DFT results

LaRh2As2 in P4/nmm, +0.75% biaxial strain in the (001) plane | PBE | computed band gap 0.00 eV [lab value: unstrained LaRh2As2 (tetragonal CaBe2Ge2-type, P4/nmm): band gap = 0 eV (metallic, no gap)]